DFT results

With DFT (PBEsol), we obtain for rhombohedral CuAlTi2O6 in R3, #146 (-1.2% equibiaxial strain in (0001)) (remark: doubtful) a direction-averaged optical dielectric constant of 9.574 and a mean long-wavelength refractive index of 3.094.
Calculations on orthorhombic WMo2Si6 in C222, #21 with DFT (PBEsol) yield a mean atomic volume of 13.2 Å^3/atom.
Calculations on LiVOF2 in C2/c with PBE+U yield an E_form of -2.98 eV per atom.
Calculations on AlB2-type TaB2 (under biaxial strain of +1.5% in the (0001) plane, other dimensions fixed) with DFT (PBE) yield a D(E) averaged from about 0.2 eV below to about 0.2 eV above E_F of 0.352 states/eV per atom, a Fermi velocity averaged over the Fermi surface of 8.276 10⁵ m/s, an E_strain of 8.424 meV atom⁻¹ and an average in-plane stress (tensile positive) of 10.34 GPa.
Calculations on Ca2AgSn in Amm2 (-1.6% uniaxial strain along [001]) with DFT (PBEsol) yield a D(E) averaged from about 0.2 eV below to about 0.2 eV above E_F of 0.529 states/eV per atom and a longitudinal stress in uniaxial tension (+) or compression (−) of -0.844 GPa.
Calculations on Zr2CSn MAX phase in P63/mmc, #194 with SevenNet-0 (machine-learned potential) yield a mean atomic volume of 18.3 Å^3/atom.
Calculations on tetragonal TaSbS5 in I4mm, #107 with MACE-MPA-0 (machine-learned potential) yield a mean atomic volume of 35.5 Å^3/atom.
With r2SCAN meta-GGA, we obtain for Ti2Ta2NbCo5 in P4/mmm a D(E) averaged from about 0.2 eV below to about 0.2 eV above E_F of 1.084 states/eV per atom.
Calculations on Cr2O3 in R-3c with DFT (PBEsol) yield a mean atomic volume of 9.3 Å^3/atom. Measurements on Cr2O3 (R-3c) find a volume of 9.66 Å³/atom (diffraction).
With HSE06 hybrid DFT, we obtain for trigonal ordered MgS0.5Te0.5 in P3m1, #156 a calculated VBM–CBM gap of 2.39 eV.
With DFT (PBE), we obtain for monoclinic ordered Si0.5Ge0.5S2 in P21, #4 an E_form of -0.38 eV per atom.
With DFT (PBE), we obtain for MgZn3O4 in Pmn21 a lattice parameter a of 3.295 angstrom, a cell parameter along the b axis of 11.37 angstrom, a cell parameter along the c axis of 5.275 angstrom, a density of 4.782 g/cm³ and a mean NN distance of 1.996 angstrom.
Calculations on a sheet of In2TeSe (-1% biaxial strain in its plane) with rSCAN (remark: doubtful) yield an IP of 5.67 eV.
With DFT-LDA, we obtain for rhombohedral Ga2AlN3 in R3, #146 an electron effective mass m* of 0.23 m_0.
With PBE+U, we obtain for monoclinic NiVO3F in P21/m, #11 a net magnetic moment μ of 0.00 μ_B/atom.
Calculations on orthorhombic AlB2As3 in Fmm2, #42 with PBE+rVV10L (remark: doubtful: it includes the strain energy of another functional's geometry) yield an E_form of 0.45 eV per atom.